compound, space group, case, experiment, theory, remark, volume [Å³ per atom]
Ti4NiAg, P4/mmm, +2% biaxial strain in the (110) plane, -, r2SCAN meta-GGA, -, 16.0
Pt3Co3MoTi, No. 115, -1.5% biaxial strain in the (001) plane, -, DFT (PBEsol), -, 13.0
Bi2SbAsS6Se2, No. 1, -, -, HSE06 hybrid DFT, -, 31.1
AuYBa2O6, No. 123, P4/mmm order with 33% unlike pairs, -, r2SCAN meta-GGA, -, 15.4
TaGa2SbO8, No. 65, at 12 GPa, -, HSE06 hybrid DFT, -, 10.3
C7H8O2Te, P-1, +0.75% uniaxial strain along [010], -, r2SCAN+rVV10, -, 10.5
La2TeS, R-3m, -, -, PET-OMat-S (machine-learned potential), -, 29.5
trirutile VTa2O6, -, +2% biaxial strain in the (001) plane, unstrained VTa2O6 (P42/mnm): volume 11.05 Å³/atom (diffraction), DFT (PBEsol), not the ground state, 11.6
RbZn4As3, P4/mmm, -0.5% biaxial strain in the (001) plane, "unstrained RbZn4As3 (P4/mmm): volume 22.52 Å³/atom (200 K, diffraction)", MACE-MPA-0 (machine-learned potential), -, 23.4
TmAgSe2, No. 166, -, -, DFT (PBEsol), -, 22.4
NiMnSeS, No. 25, +2% uniaxial strain along [010], -, r2SCAN+rVV10, -, 17.3
MnAu3In, P21/m, -, -, DFT (PBEsol), -, 17.2
MnKAgTe2, No. 119, -, -, SevenNet-l3i5 (machine-learned potential), -, 31.0
Ba3SiO, No. 221, -, -, MACE-MPA-0 (machine-learned potential), -, 31.1
TaTe2, R-3m, -, TaTe2 (C2/m): volume 26.32 Å³/atom (diffraction), optB88-vdW, -, 29.0
tetragonal yttrium pyrogermanate, -, -, "volume 13.01 Å³/atom (295 K, diffraction)", r2SCAN+D3(BJ)-ATM, -, 13.0
Al3CoMn2, No. 123, -1.5% biaxial strain in the (001) plane, -, DFT (PBEsol), -, 12.1
Ni2Co4Ir, No. 160, -, -, MACE-MPA-0 (machine-learned potential), -, 11.7
Sb2Ga3As5, No. 44, -, -, SG4, -, 26.2
PtO, P42/m, -, PtO (P42/mmc): volume 12.34 Å³/atom (diffraction), DFT (PBEsol), -, 11.9
ordered Zn0.5Cd0.25Hg0.25Se, No. 121, -, -, PET-OMAD-S (machine-learned potential), -, 25.2
Sn4Si3, R3m, -1% biaxial strain in the (0001) plane, -, DFT (PBEsol), -, 27.6
NbB2 (niobium diboride), No. 194, -, -, r2SCAN meta-GGA, -, 9.9
Ga3Zn3Cu2, No. 155, -, -, SG4, -, 14.2
ordered HgS0.5Te0.5, No. 160, -, -, r2SCAN meta-GGA, -, 30.7
CoFe2, No. 139, -, -, r2SCAN meta-GGA, -, 11.5
LiGaO2 (lithium gallate), No. 194, -, LiGaO2 (Pna21): volume 10.75 Å³/atom (diffraction), DFT (PBEsol), -, 10.8
AgK5O2Po, No. 123, -, -, HSE06 hybrid DFT, -, 30.9
MoCuAl2, P4/mmm, -, -, DFT (PBEsol), -, 13.8
Li3AsSe4, No. 215, -, -, DFT (PBEsol), -, 23.8
BaSrScNbO6, R3, -, -, LAK, -, 14.1
Sc2Co2Ge3, Cmcm, -, -, PET-OMat-S (machine-learned potential), -, 15.9